Calculated properties

Crystal  Space group  System  measured  Functional  Calculated band-gap energy [eV]
GaLuO₃  P6₃/mmc, #194  -2.4% isotropic strain within the (112̄0) plane  -  HSE06@PBE  4.32
Ba₂O₆SnZr  Fm3̄m, #225  -  BaZr0.5Sn0.5O3 (alloy, Pm-3m): band gap 4.2 eV (UV-vis diffuse reflectance at room temperature)  WC  3.65
Br₂HfKP  P6̄m2, #187  -  -  GW (G0W0@LDA)  1.77
ordered Hf₀.₂₅Zr₀.₇₅O₂  P4̄2m, #111  -  -  HSE06@PBE  6.17
ordered Al₀.₇₅Ga₀.₂₅P  P4̄3m, #215  under biaxial strain of +1.6% in the (111) plane, other dimensions fixed  -  DFT (PBE)  1.53
PtS₃SeSn  -  isolated sheet, uniaxial strain of +1.5% parallel to the shortest primitive vector  -  PBE0@PBE  2.77
As₂Ga₃P  P6₃mc, #186  +1.6% isotropic strain within the (101̄0) plane  -  HSE06@PBE  1.31
CaSi6N8  Imm2  -  -  HSE06@PBE  4.48
ordered W₀.₇₅Mo₀.₂₅Te₂  Pm, #6  shear strain of +3.38% between the [001] and [100] directions  -  rev-vdW-DF2  0.00
ordered MoSe₁.₅Te₀.₅  Pmm2, #25  under biaxial strain of -2.25% in the (010) plane, other dimensions fixed  MoSe1.5Te0.5 (alloy, P63/mmc): optical gap 1.42 eV (1 layer, photoluminescence peak)  GLLB-SC  0.54
Se₄SnZr  I4̄, #82  +3% isotropic strain within the (001) plane  -  HSE06@PBE  1.95
ordered Ba₀.₅Sr₀.₅Hf₀.₅Zr₀.₅O₃  P2/m, #10  8 GPa  -  SCAN  3.96
BiBr₁₂Cs₄Nb  R3̄m, #166  keeping the Cs₄BiNbI₁₂ lattice  -  DFT (r2SCAN)  0.82
Ge2As2O5  P-3m1  -  -  LDA (VWN)  0.00
Au₂InPdSn₄  P2/m, #10  under biaxial strain of +1.5% in the (001) plane, other dimensions fixed  -  WC  0.00
ordered Ga₀.₅Al₀.₅N  P3m1, #156  P3m1 chemical order, 25% hetero-pairs  -  DFT (LDA)  2.78
SnSSe  P3m1  -1.2% biaxial strain in the (0001) plane  SnSSe (alloy, P-3m1): band gap 1.59 eV (nanostructure, diffuse reflectance)  DFT (r2SCAN)  0.61
ordered Ga₂.₅Al₀.₅N₂P  Cm, #8  under biaxial strain of +2% in the (001) plane, other dimensions fixed  -  DFT (PBE)  0.00
AlN₆Sc₅  C2/m, #12  -  -  DFT (PBE)  0.22
wurtzite AlSb  -  -  AlSb (phase not stated): band gap 1.6 eV (indirect, approximate absorption edge, optical absorption)  revPBE  1.01
GeHfO₄  Cmmm, #65  -  -  LDA (VWN)  1.36
O₃SiZn  R32, #155  +3% [112̄0] uniaxial strain  -  DFT (PBEsol)  3.00
8H-SZn  P6₃mc, #186  6 GPa  SZn (8H, P63mc) at ambient pressure: band gap 3.83 eV  HSE06@PBE  3.77
Mo₂N₃W  C2/m, #12  +1% isotropic strain within the (001) plane  -  DFT (PBEsol)  0.00